Computed values

MACE-MPA-0 (machine-learned potential) predicts that CoCuP$_2$Sr$_2$ [P-6m2] has a Voigt–Reuss–Hill shear modulus of 37.66 GPa, a VRH Young's modulus of 96.01 GPa, a c$_{11}$ of 136.3 GPa, a c$_{12}$ of 54.54 GPa, a c$_{13}$ of 37.29 GPa and a c$_{33}$ of 114.3 GPa.

HSE06 gives the (11-20) surface of AgSb3 [R-3m] (12.6 Å film) (remark: doubtful: the cell's symmetry or starting geometry may have kept it from a lower structure) a density of states within about 0.2 eV of the Fermi energy of 0.509 states/eV per atom.

PBEsol gives the (010) face of AuCoNa$_2$O$_4$ [Amm2] (9.0 Å thick layer) (remark: not the ground state) a highest spin moment of any atom of 1.528 μB.

PET-OMAD-S+D3(BJ) (machine-learned potential) predicts that AgLiCdSiSe2S2 [P1] has a heat of formation of -0.65 eV/atom.

HSE06 predicts that Nb substituting for W in SrWGaO5 [C2/c] (1 in 4) (remark: doubtful: it includes the strain energy of another functional's geometry) has a substitution energy E$_{sub}$ of -3.13 eV.

HISS gives the (10-10) face of O$_8$SiSrV$_2$ [P-3] (4.6 Å thick layer) (remark: doubtful: it includes the strain energy of another functional's geometry) a surface energy σ of 0.89 J m-2.

r2SCAN predicts that FeO$_6$RuSr$_2$ [C2/m] has an a-axis lattice constant of 9.613 Å, a lattice parameter b of 5.546 Å and a unit-cell parameter c of 5.583 Å.

PET-OMat-S (machine-learned potential) gives the neutral Ni vacancy (VNi) in UNi4Zn [F-43m] (supercell size: 24 atoms, reference: pure elements) a formation energy E$_f$ of 1.55 eV.

Experiment gives NOTa (P21/c) a volume of 10.76 Å³/atom (diffraction). PBEsol gives delta-NOTa a V/N of 13.0 A^3/atom.

LDA predicts that a (010) film of CaMg2Cu2 (about 9 Å thick (on the ordered crystal's own axes), with In for the outermost Mg) has a vacuum work function of 3.85 eV.

PBEsol gives the point defect V$_{\mathrm{Y}}$ (q = 0) (site 1 of 2) in Se$_5$SrY$_4$ [R-3m] (30-site supercell) a density of states within about 0.4 eV of the Fermi energy of 0.349 states/eV per atom.

HSE06 predicts that Sn substituting for Zn (site 1 of 2) in CaNi2Zn3 [P6/mmm] (11.1% Sn) has a density of states within about 0.4 eV of the Fermi energy of 0.395 states/eV per atom.

HSE06 gives a neutral Co-on-Ir antisite (next to 8 Ir and 5 Si) in Ir3CoSi2 [Pmc21] (24-atom cell, from the pure elements) (remark: doubtful: it includes the strain energy of another functional's geometry) a formation energy E$_f$ of -0.26 eV.

Experimentally, InP (F-43m) has an ionisation energy of 5.65 eV ((100) face, cleaned and annealed surface, UV photoemission). LDA predicts that the (100) face of InP [P4$_2$/mnm] (7.2 Å thick layer) has an ionisation energy of 5.44 eV.

HSE06 predicts that Cl substituting for O (4-fold site) in Ca5Ir3O12 [P-62m] (1 in 24) has a density of states within about 0.4 eV of the Fermi energy of 0.258 states/eV per atom.

revPBE0 gives Cs substituting for Ba in BaTiO3 [Amm2] (1 in 8) a computed ε(lowest unoccupied) − ε(highest occupied) of 0.000 eV and a highest spin moment of any atom of 0.129 μB.

PET-OMat-S+D3(BJ) (machine-learned potential) predicts that a nanosheet of ClHSZr [R3m] (1L) has a heat of formation of -1.46 eV/atom.

LDA predicts that the point defect Zn$_{\mathrm{Al}}$ (site 3 of 4) in Al$_9$CoMoNb [P312] (on 1 of 27 sublattice sites) (remark: doubtful: it includes the strain energy of another functional's geometry) has a substitution energy E$_{sub}$ of 0.67 eV.

HISS gives the (101) face of InPt$_2$Sc$_3$ [P4/mmm] (6.3 Å thick layer) a computed energy gap of 0.00 eV.

PET-OMat-S (machine-learned potential) predicts that the (10-10) face of LuRhSn [P-62m] (13.0 Å thick layer) has a surface energy σ of 1.22 J m-2.

As measured, Co2MnSi (L21, Fm-3m) has an ordered moment of 3.6 μB (for Mn). r2SCAN predicts that Co$_2$MnSi [P4/mmm] has a density of states within about 0.4 eV of the Fermi energy of 0.316 states/eV per atom and a highest spin moment of any atom of 3.163 μB.

HSE12 predicts that the (001) surface of Au2CuSn4 [C2/m] (5.9 Å film) has a density of states within about 0.2 eV of the Fermi energy of 0.327 states/eV per atom.

PBEsol predicts that the point defect Bi$_{\mathrm{Mo}}$ (site 3 of 3) in Mo$_3$Se$_8$Ta [Pm] (on 1 of 6 sublattice sites) (remark: doubtful: it includes the strain energy of another functional's geometry) has a substitution energy E$_{sub}$ of 3.94 eV.

r2SCAN-L gives the point defect N$_{\mathrm{Se}}$ (3-fold site) in LaRh$_6$Se$_8$ [R-3] (on 1 of 16 sublattice sites) a density of states within about 0.4 eV of the Fermi energy of 0.472 states/eV per atom.